Simulation summary

Li<sub>3</sub>FeF<sub>6</sub> (P-31m, no. 162) by optB88-vdW → maximum local spin moment 4.137 Bohr magnetons
Fe<sub>2</sub>TaVO<sub>8</sub> (Amm2, no. 38) by HSE06 hybrid DFT → maximum local spin moment 4.245 Bohr magnetons
CeNiAs (P63/mmc) by DFT (PBEsol) → maximum local spin moment 0.601 Bohr magnetons
ordered In<sub>0.5</sub>Al<sub>0.5</sub>P (P3m1, no. 156), neutral In monovacancy (site 1 of 2), 32-atom supercell by DFT-LDA → maximum local spin moment 0.614 Bohr magnetons
(11-20) NaCrSe<sub>2</sub> surface (R-3m, no. 166), 3.7 Å slab by DFT (PBEsol) → maximum local spin moment 2.734 Bohr magnetons
VF<sub>3</sub> (R-3c, no. 167) by r2SCAN meta-GGA → maximum local spin moment 1.883 Bohr magnetons
TiVW<sub>2</sub>O<sub>10</sub> (Pmm2, no. 25) by r2SCAN meta-GGA → maximum local spin moment 0.693 Bohr magnetons
ZnCdSe2 (R3m), neutral Cd vacancy, 28-atom cell by DFT (PBE) → maximum local spin moment 0.000 Bohr magnetons
AgCoGaO<sub>3</sub> (Pmn2<sub>1</sub>, no. 31) by HSE06 hybrid DFT → maximum local spin moment 2.502 Bohr magnetons
double perovskite Sr2CoReO6, (100) face, 8.4 Å film by DFT (PBE) (remark: not the ground state) → maximum local spin moment 2.228 Bohr magnetons
NaFeO<sub>2</sub> (C2/m, no. 12) by LDA+U → maximum local spin moment 4.176 Bohr magnetons [expt.: NaFeO2 (β, Pna21): ordered moment = 4.2 μB (for Fe, 290 K)]
AlFeP2S6, ultrathin sheet by vdW-DF2 → maximum local spin moment 2.946 Bohr magnetons
H<sub>2</sub>FeO<sub>2</sub> (P-3m1, no. 164), nanosheet, 3L by LDA+U (remark: doubtful: the run may have ended in a false, metastable or unconverged electronic or spin state) → maximum local spin moment 3.522 Bohr magnetons
NiO (Fm-3m) by HSE06 hybrid DFT (remark: not the ground state) → maximum local spin moment 1.731 Bohr magnetons [expt.: ordered moment = 2 μB (rock salt, for Ni)]
ordered ZnS<sub>0.5</sub>Se<sub>0.5</sub> (R3m, no. 160), In incorporated on the Zn sublattice (next to 3 S and 1 Se), on 1 of 14 sublattice sites by DFT (PBEsol) → maximum local spin moment 0.228 Bohr magnetons
FeSiO3 (C2/c), (001) surface, 9.9 Å film by DFT (PBE) → maximum local spin moment 3.366 Bohr magnetons
(001) NiWO<sub>4</sub> surface (P2/c, no. 13), 7.4 Å slab by DFT (PBEsol) → maximum local spin moment 1.479 Bohr magnetons
Ge<sub>2</sub>MoSiO<sub>6</sub>, nanosheet by DFT (PBE) → maximum local spin moment 1.362 Bohr magnetons
YScGa4N6 (Cm), C substituting for N (site 3 of 4), 8.33% C by DFT (PBE) → maximum local spin moment 0.299 Bohr magnetons
(001) ramsdellite MnO<sub>2</sub> surface (Pnma, no. 62), 9.2 Å slab by DFT (PBE) (remark: not the ground state) → maximum local spin moment 2.403 Bohr magnetons
NaLiCuW2O8 (P1) by r2SCAN meta-GGA → maximum local spin moment 0.673 Bohr magnetons
MnBi<sub>2</sub>Te<sub>4</sub> (R-3m, no. 166) by PBE+D3(BJ) (remark: not the ground state) → maximum local spin moment 4.250 Bohr magnetons [expt.: ordered moment = 4.04 μB (for Mn, 10 K, neutron powder diffraction)]
CaRuO<sub>3</sub> (I4/mcm, no. 140) by HSE06 hybrid DFT → maximum local spin moment 1.090 Bohr magnetons
Gd4O4SeS (P2/m) by DFT (PBE) → maximum local spin moment 6.772 Bohr magnetons, alloy formation enthalpy from the P-3m1 parent compounds Gd<sub>2</sub>O<sub>2</sub>Se and Gd<sub>2</sub>O<sub>2</sub>S 4.686 meV atom⁻¹
(001) MnVO<sub>4</sub> surface (P2<sub>1</sub>/c, no. 14), 7.3 Å slab by DFT (PBE) → maximum local spin moment 3.524 Bohr magnetons
Pr2O3 (P-3m1), (0001) surface, 5.9 Å film by DFT (PBE) → maximum local spin moment 2.078 Bohr magnetons
InGaO<sub>3</sub> (R32, no. 155), Hg incorporated on the Ga sublattice, on 1 of 8 sublattice sites by DFT (PBEsol) → maximum local spin moment 0.154 Bohr magnetons
Mg<sub>4</sub>CdCuO<sub>6</sub> (P2/m, no. 10) by PW91 → maximum local spin moment 0.552 Bohr magnetons
BaI2 (P-62m), Te substituting for I (11-fold site), 8.33% Te by DFT (PBEsol) (remark: doubtful) → maximum local spin moment 0.588 Bohr magnetons
(111) L12 CuNi<sub>3</sub> surface, 10.1 Å slab by DFT (PBEsol) → maximum local spin moment 0.562 Bohr magnetons
LiVF<sub>4</sub> (I4<sub>1</sub>/a, no. 88) by DFT (PBE) → maximum local spin moment 2.093 Bohr magnetons
(11-20) NiFe surface (P-6m2, no. 187), 8.6 Å slab by DFT (PBEsol) → maximum local spin moment 2.952 Bohr magnetons